First-principles data

HSE predicts that the (10-10) surface of Zr3Pt2AuAl3 (space group P-62m) (11.8 Å film) has an E_vac − EF of 3.64 eV.

HSEsol gives the (001) surface of MoNiP (space group Pnma) (10.4 Å film) an E_vac − EF of 4.10 eV.

HSE gives the (100) surface of NiAu5 (space group C2/m) (17.5 Å film) an E_vac − EF of 5.02 eV.

r²SCAN gives the (110) facet of Ga2CuAuLa (space group P4/nmm, no. 129) (4.3 Å film) an E_vac − EF of 3.91 eV.

vdW-DF gives the (11-20) facet of hafnium indium carbide (space group R3m, no. 160) (4.9 Å film) an E_vac − EF of 3.36 eV.

DFT-LDA predicts that the (010) facet of BiSn5Se6 (space group C2/m, no. 12) (18.6 Å film) has an E_vac − EF of 4.14 eV.

HSE predicts that a slab cut parallel to the (001) plane of Sn6Ir4Zr (about 10 Å thick (on the ordered crystal's own axes)) (remark: doubtful: this k-mesh is coarse for a metal) has an E_vac − EF of 4.72 eV.

r²SCAN predicts that the (010) surface of Sc3SbSe2 (space group C2/c) (11.7 Å film) has an E_vac − EF of 3.71 eV.

r²SCAN gives the (100) facet of PdK2S2 (space group Immm, no. 71) (9.0 Å film) an E_vac − EF of 2.70 eV.

GGA-PBEsol predicts that the (010) facet of MoTi4 (space group P21/m, no. 11) (4.4 Å film) has an E_vac − EF of 3.91 eV.

MS0 gives the (11-20) surface of RhAl3 (space group P63/mmc) (10.6 Å film) an E_vac − EF of 4.55 eV.

GGA-PBEsol gives the (110) facet of Pt2RhTi3 (space group P4/mmm, no. 123) (8.0 Å film) an E_vac − EF of 4.36 eV.

HLE17 gives the (11-20) surface of NbAu2 (space group P6/mmm) (6.9 Å film) an E_vac − EF of 5.32 eV.

r2SCAN+SOC predicts that the (11-20) facet of AgBaSi (space group P63/mmc, no. 194) (10.9 Å film) has an E_vac − EF of 3.11 eV.

r2SCAN+rVV10 gives the (010) facet of AlCu2Co (space group C2/m, no. 12) (6.7 Å film) an E_vac − EF of 4.29 eV.

GGA-PBEsol gives a slab cut parallel to the (10-10) plane of Al3Ni2CoZr3 (about 12 Å thick (on the ordered crystal's own axes), with Fe for the outermost Ni) an E_vac − EF of 3.87 eV.

r2SCAN+D3(BJ)-ATM predicts that the (100) surface of Sc2O (space group I41/amd) (10.9 Å film) has an E_vac − EF of 2.62 eV.

optB88-vdW predicts that the (100) facet of RuNiLaGe2 (space group I-4m2, no. 119) (6.1 Å film) has an E_vac − EF of 3.52 eV.

PBEsol+D3(BJ) predicts that the (001) facet of SnAu3In (space group Pmmn, no. 59) (9.8 Å film) has an E_vac − EF of 4.25 eV.

GGA-PBEsol gives the (110) surface of MoCu5 (space group P4/mmm) (5.4 Å film) an E_vac − EF of 4.59 eV.

r²SCAN gives the (010) facet of WYO4 (space group C2/c, no. 15) (16.4 Å film) an E_vac − EF of 3.46 eV.

r2SCAN+SOC gives the (11-20) facet of InPdPtLa (space group R3m, no. 160) (9.2 Å film) an E_vac − EF of 3.86 eV.

SOGGA predicts that the (110) facet of Hf6N5 (space group C2/m, no. 12) (13.7 Å film) has an E_vac − EF of 3.55 eV.

r²SCAN predicts that the (101) facet of Sn2Ta (space group I4/mcm, no. 140) (8.6 Å film) has an E_vac − EF of 4.36 eV.

GGA-PBEsol predicts that a (10-10) film of AuBi (about 12 Å thick) has an E_vac − EF of 4.02 eV.

DFT-LDA predicts that the (100) surface of Bi2CuO4 (space group I4/mmm) (5.9 Å film) has an E_vac − EF of 4.88 eV. In experiments on Bi2CuO4 (P4/ncc), the work function is 5.79 eV (film, UPS secondary-electron cutoff).

GGA-PBEsol predicts that a slab cut parallel to the (100) plane of Al2GaAuLa (about 9 Å thick ({100} on the underlying tetragonal axes), with Zn for the outermost Al) has an E_vac − EF of 3.82 eV.

GGA-PBEsol predicts that the (10-11) facet of Bi2Sn2Ca (space group R-3m, no. 166) (7.7 Å film) has an E_vac − EF of 4.25 eV.

WC gives the (001) facet of gallium monoxide (space group P41212, no. 92) (13.5 Å film) an E_vac − EF of 5.29 eV.

r2SCAN+SOC predicts that the (11-20) facet of Zn2YBaGe2 (space group P-3m1, no. 164) (6.4 Å film) has an E_vac − EF of 3.64 eV.

DFT-LDA predicts that the (100) facet of Mo6W3Nb2 (space group C2/m, no. 12) (14.2 Å film) has an E_vac − EF of 3.86 eV.

r²SCAN predicts that a slab cut parallel to the (11-20) plane of Zr4GeC2As (about 8 Å thick, with Hf for the outermost Zr) has an E_vac − EF of 3.74 eV.